DFT results

According to PET-OMAD-S+D3(BJ) (machine-learned potential), baddeleyite-type TaNO ((010) plane strained biaxially by +0.8%) has an average volume per atom of 10.5 Å³/atom. When unstrained TaNO (P21/c) is measured, the volume is 10.66 Å³/atom (diffraction).